[GGA-PBEsol] CaF2-type nickel disilicide, uniaxial strain ε = -2.25% along [110] (remark: without LO-TO splitting): ω_max(Γ) = 359 cm-1
[GGA-PBEsol] Cu3In2AlO6 in C2/m (remark: without LO-TO splitting): ω_max(Γ) = 688 cm-1
[PET-OMat-S (machine-learned potential)] iron selenide, 2D sheet, biaxial strain ε∥ = +3% (remark: without LO-TO splitting): ω_max(Γ) = 289 cm-1
[rigid-ion Morse (force field)] GeSi2O6 in C2, uniaxial strain ε = +3% along [100] (remark: without LO-TO splitting): ω_max(Γ) = 1043 cm-1
[PET-MAD-S 1.6 (machine-learned potential)] Sc2InN3 in Immm, 4 GPa (remark: without LO-TO splitting): ω_max(Γ) = 570 cm-1
[GGA-PBEsol] Th3Al2 in P4/mbm, +3% biaxial strain in the (001) plane, other dimensions held (remark: without LO-TO splitting): ω_max(Γ) = 285 cm-1
[LDA] MoSeTe in P-6m2, biaxially strained by +1% in the (0001) plane (remark: without LO-TO splitting): ω_max(Γ) = 332 cm-1
[PET-OMat-S (machine-learned potential)] Pb3Si2C3 in P3m1 (remark: without LO-TO splitting): ω_max(Γ) = 1086 cm-1
[r²SCAN] strontium disilicide in P-3m1 (remark: without LO-TO splitting): ω_max(Γ) = 416 cm-1
[GGA-PBE] Mg2ZrTiS6 in R3, -3% uniaxial strain along [11-20] (remark: without LO-TO splitting): ω_max(Γ) = 352 cm-1
[GGA-PBE] SiGe in Ama2, [001]–[010] shear strain: +4.5% (remark: without LO-TO splitting): ω_max(Γ) = 465 cm-1 [expt.: Si0.5Ge0.5 (diamond-type random alloy, Fd-3m): highest zone-centre phonon 490 cm⁻¹ (film, 300 K, Raman scattering)]
[GGA-PBE] ZnTe in F-43m (remark: without LO-TO splitting): ω_max(Γ) = 173 cm-1 [expt.: highest zone-centre phonon 177 cm⁻¹ (zinc blende, single crystal, 300 K, off-resonance Raman)]